LDA run on RbAgF2 [R-3m] finished: mean atomic volume = 21.9 Å³ per atom
SevenNet-l3i5 (machine-learned potential) run on monoclinic Zn2CoNi [No. 12] finished: GH = 44.50 GPa, polycrystalline Young's modulus (Hill) = 119.5 GPa, Poisson's ratio from the Hill-averaged bulk and shear moduli = 0.342, longitudinal acoustic velocity (polycrystalline average) = 4.694 km s⁻¹, polycrystalline transverse sound velocity = 2.299 km s⁻¹, elastic-constant Debye temperature TD = 333.5 K
HSE06 run on Y2Sc2As3S [Cmmm] finished: calculated electronic band gap = 0.00 eV
PET-OMat-S (machine-learned potential) run on monoclinic Ba2BiTaO6, -1% uniaxial strain along [001] finished: mean atomic volume = 16.2 Å³ per atom
LDA run on cubic ZnYScAl [No. 216] finished: second-order elastic constant C44 = 74.24 GPa, Poisson's ratio from the Hill-averaged bulk and shear moduli = 0.263, longitudinal acoustic velocity (polycrystalline average) = 5.404 km s⁻¹, polycrystalline transverse sound velocity = 3.063 km s⁻¹, elastic-constant Debye temperature TD = 375.0 K
r2SCAN run on tetragonal ZrTi2Ru [No. 123] finished: N(E) within ~0.2 eV of EF = 0.964 states/eV per atom, mean magnitude of the group velocity on the Fermi surface = 3.218 10⁵ m/s, direction-averaged Drude plasma frequency = 4.437 eV, ωp (basal plane) = 4.767 eV, unscreened plasma frequency along c = 3.689 eV, direction-averaged ρλ = 10.00 10⁻¹⁶ Ω m²
LDA run on hexagonal Ti4Al3 [No. 191] finished: E_form = -0.37 eV/atom
TASK run on tetragonal MgAg2TiSe4 [No. 82], +0.75% shear strain between [110] and [001] finished: calculated electronic band gap = 1.58 eV
PET-OMAD-S+D3(BJ) (machine-learned potential) run on orthorhombic B4P2AsSb [No. 38], at 10 GPa finished: mean atomic volume = 12.4 Å³ per atom
HISS run on tetragonal PtPd3 [No. 139] finished: calculated electronic band gap = 0.00 eV
LDA run on Cd4S2SeTe [P4mm] finished: N(E) within ~0.2 eV of EF = 0.168 states/eV per atom
r2SCAN+D3(BJ)-ATM+SOC run on monoclinic Ca4TeSIBr [No. 10] finished: mean atomic volume = 28.4 Å³ per atom
r2SCAN run on tetragonal ordered Hg0.5Zn0.5SiP2 [No. 82] finished: mean atomic volume = 20.0 Å³ per atom
HSE06+D3 run on hexagonal ScHBrI [No. 186] finished: density = 4.785 g cm⁻³, mean NN distance = 2.492 angstrom, a-axis lattice constant = 3.693 angstrom, lattice parameter c = 14.85 angstrom, mean Sc-site bond distance (CN = 3) = 2.133 angstrom
SevenNet-0 (machine-learned potential) run on tetragonal ScPt8 [No. 139] finished: E_form = -0.45 eV/atom
SG4 run on cubic Ca6Sn2O [No. 225] finished: GH = 37.33 GPa, polycrystalline Young's modulus (Hill) = 86.74 GPa, second-order elastic constant C11 = 83.28 GPa, second-order elastic constant C12 = 22.47 GPa, second-order elastic constant C44 = 42.82 GPa, Poisson's ratio from the Hill-averaged bulk and shear moduli = 0.162
AM05+U run on AcCuSO6 [P312] finished: magnetic moment = 0.22 Bohr magnetons per atom
r2SCAN run on monoclinic Li2HgSnSeTe3 [No. 8], +2.4% uniaxial strain along [010], other dimensions held finished: lowest zone-centre optic mode frequency (negative when imaginary) = 33.40 1/cm
LDA run on tetragonal YMnSi [No. 129] (remark: doubtful: it includes the strain energy of another functional's geometry) finished: E_form = -0.56 eV/atom
r2SCAN0 run on rhombohedral TlBiF6 [No. 166] finished: calculated min. direct gap = 4.259 eV
PET-OMat-S+D3(BJ) (machine-learned potential) run on trigonal indium oxide [No. 159] finished: mean atomic volume = 13.8 Å³ per atom [experiment: In2O3 (R-3c): volume 12.61 Å³/atom (diffraction)]
HSE06 run on trigonal BaNb2F6 [No. 162] finished: largest normal-mode wavenumber at the simulation cell's Brillouin-zone center = 514.4 1/cm
HSE06 run on monoclinic ZnTeO4 [No. 13], +1.2% biaxial strain in the (010) plane finished: calculated electronic band gap = 2.83 eV
PBEsol run on tetragonal ordered MgS0.25Se0.5Te0.25 [No. 115] finished: lowest zone-centre optic mode frequency (negative when imaginary) = 47.23 1/cm, mean electronic dielectric constant ε∞ = 4.921, direction-averaged n(0) = 2.218, double refraction (ne − no) = 0.002
MS2 run on rhombohedral Hf2V3Pt [No. 166] finished: N(E) within ~0.2 eV of EF = 0.802 states/eV per atom
LDA run on NaAgC2 [P4/mmm] finished: harmonic mean of the directional hole effective masses = 0.809 m_0, GH = 24.90 GPa, polycrystalline Young's modulus (Hill) = 64.27 GPa, second-order elastic constant C11 = 47.32 GPa, second-order elastic constant C12 = 19.89 GPa
PBEsol run on WPt2Ni [Pmmm] finished: N(E) within ~0.2 eV of EF = 0.700 states/eV per atom, mean magnitude of the group velocity on the Fermi surface = 4.828 10⁵ m/s, GH = 140.4 GPa, polycrystalline Young's modulus (Hill) = 364.1 GPa, direction-averaged Drude plasma frequency = 6.063 eV, direction-averaged ρλ = 7.411 10⁻¹⁶ Ω m²
PBEsol run on cubic Hf3TaO [No. 221], +4.5% uniaxial strain along [110] (remark: without LO-TO splitting) finished: maximum zone-center phonon frequency (no LO-TO splitting) = 546 1/cm
r2SCAN+D3(BJ) run on trigonal Hf2TiS3Se3 [No. 156] finished: density = 5.993 g cm⁻³, mean NN distance = 2.544 angstrom, a-axis lattice constant = 3.627 angstrom, lattice parameter c = 17.95 angstrom, mean Hf-site bond distance (CN = 6) = 2.590 angstrom
r2SCAN run on tetragonal zinc titanium nitride [No. 122], +3% biaxial strain in the (001) plane finished: strain perpendicular to the (001) plane = -3.931 %
PBEsol run on orthorhombic TaAu [No. 59] finished: N(E) within ~0.2 eV of EF = 0.477 states/eV per atom, mean magnitude of the group velocity on the Fermi surface = 4.296 10⁵ m/s, GH = 79.69 GPa, polycrystalline Young's modulus (Hill) = 213.0 GPa, direction-averaged Drude plasma frequency = 4.195 eV, direction-averaged ρλ = 14.68 10⁻¹⁶ Ω m²
PBEsol+SOC run on hexagonal Mo3Rh2Co [No. 187] finished: magnetic moment = 0.07 Bohr magnetons per atom